Computed values

Compound & Symmetry & System & Theory & Remark & Result & experimental value \\
\hline
monoclinic nickel thiogallate & No. 12 & - & GAM & - & largest local spin magnetic moment μ$_{spin}$ 1.158 μ_B & - \\
K2NiCl5 & I4mm & on the lattice of Rb2NiCl5 & HISS & - & largest local spin magnetic moment μ$_{spin}$ 1.028 μ_B & - \\
KMnCl3 & Pm-3m & -2% biaxial strain in the (111) plane & r²SCAN & - & largest local spin magnetic moment μ$_{spin}$ 4.461 μ_B; E$_{strained}$ − E$_{unstrained}$ 4.138 meV per atom; average in-plane stress (σ$_{xx}$ + σ$_{yy}$)/2 (tensile > 0) -1.363 GPa & unstrained KMnCl3 (orthorhombic, Pnma): ordered moment 3.78 μB (for Mn, 1.4 K) \\
double perovskite La$_2$FeCoO$_6$ & No. 148 & -1.5% uniaxial deformation along [0001] & r²SCAN & - & largest local spin magnetic moment μ$_{spin}$ 3.929 μ_B; E$_{strained}$ − E$_{unstrained}$ 2.174 meV per atom; uniaxial stress σ (positive in tension) -3.881 GPa & - \\
rhombohedral MoBiF$_6$ & No. 148 & - & GGA-PBEsol & - & largest local spin magnetic moment μ$_{spin}$ 2.449 μ_B; median ħω of optical transitions 7.633 eV & - \\
trigonal CsRbMgCrH$_6$ & No. 156 & ferromagnetic (10$\bar{1}$1) planes stacked antiferromagnetically & r²SCAN & - & largest local spin magnetic moment μ$_{spin}$ 1.588 μ_B; energy relative to the FM-initialized state -1.38 meV per Cr atom & - \\
trigonal LaIrNbO$_6$ & No. 163 & - & HSE & - & largest local spin magnetic moment μ$_{spin}$ 0.731 μ_B & - \\
trigonal cesium hexafluororhenate(IV) & No. 164 & - & AM05 & - & largest local spin magnetic moment μ$_{spin}$ 2.300 μ_B & - \\
TiNbMo2O6 & R3 & at 10 GPa & HSE & - & largest local spin magnetic moment μ$_{spin}$ 1.908 μ_B & - \\
monoclinic Na$_2$ScTiO$_4$ & No. 10 & (001) biaxial strain, ε = +2.4% & HSE & - & largest local spin magnetic moment μ$_{spin}$ 0.870 μ_B & - \\
GaCoF6 & R-3 & - & r²SCAN+SOC & - & largest local spin magnetic moment μ$_{spin}$ 3.245 μ_B; largest magnitude of the atomic orbital moment μ$_L$ 0.207 μ_B & - \\
trigonal Ta$_2$MnS$_2$Se$_4$ & No. 156 & - & r²SCAN+rVV10 & - & largest local spin magnetic moment μ$_{spin}$ 3.533 μ_B & - \\
CrSCl & P3m1 & at 6 GPa & rev-vdW-DF2+SOC & - & largest local spin magnetic moment μ$_{spin}$ 2.869 μ_B; largest magnitude of the atomic orbital moment μ$_L$ 0.015 μ_B & - \\
monoclinic wolframite-type CuWO4 & P2/c & - & HSE & not the ground state & largest local spin magnetic moment μ$_{spin}$ 0.790 μ_B & CuWO4 (P-1): ordered moment 0.67 μB (for Cu) \\
rhombohedral caesium hexafluoroosmate(V) & No. 166 & -0.5% uniaxial deformation along [1$\bar{1}$00] & rVV10 & - & largest local spin magnetic moment μ$_{spin}$ 2.191 μ_B & - \\
rhombohedral Mn$_3$MoO$_6$ & No. 148 & - & r²SCAN & - & largest local spin magnetic moment μ$_{spin}$ 4.409 μ_B; median ħω of optical transitions 0.986 eV & - \\
rhombohedral vanadium(IV) selenide & No. 160 & 0.5 GPa & r²SCAN+D3(BJ) & - & largest local spin magnetic moment μ$_{spin}$ 1.118 μ_B & - \\
rhombohedral manganese(III) bromide & No. 148 & FM ordering & r²SCAN & - & largest local spin magnetic moment μ$_{spin}$ 4.022 μ_B & - \\
monoclinic MnGe$_3$SSe$_3$ & No. 8 & - & PBEsol+SOC & not the ground state & largest local spin magnetic moment μ$_{spin}$ 4.150 μ_B; largest magnitude of the atomic orbital moment μ$_L$ 0.011 μ_B & - \\
BaNaNiF6 & C2 & on the lattice of BaCuNiF6 & GGA-PBEsol & - & largest local spin magnetic moment μ$_{spin}$ 0.758 μ_B & - \\
BaCaMnO4 & I4mm & - & r²SCAN-L & - & largest local spin magnetic moment μ$_{spin}$ 2.575 μ_B & - \\
tetragonal Ce$_2$Pt$_4$ZnSn$_3$ & No. 115 & -2.25% biaxial (110) strain at constant perpendicular cell length & GGA-PBEsol & - & largest local spin magnetic moment μ$_{spin}$ 0.601 μ_B; E$_{strained}$ − E$_{unstrained}$ 18.93 meV per atom; average in-plane stress (σ$_{xx}$ + σ$_{yy}$)/2 (tensile > 0) -6.746 GPa; density of electronic states g(E) within roughly 0.2 eV on either side of the Fermi level 2.074 states/eV per atom; electron spin polarization in an energy window around E$_F$ 62.90 % & - \\
rhombohedral Zn$_2$V$_3$MnO$_8$ & No. 166 & +1.5% biaxial (0001) strain at constant perpendicular cell length & HSE & - & largest local spin magnetic moment μ$_{spin}$ 4.073 μ_B & - \\
rhombohedral FeCuSb$_2$O$_6$ & No. 146 & in the FeCuBi$_2$O$_6$ lattice & HSE & - & largest local spin magnetic moment μ$_{spin}$ 4.115 μ_B & - \\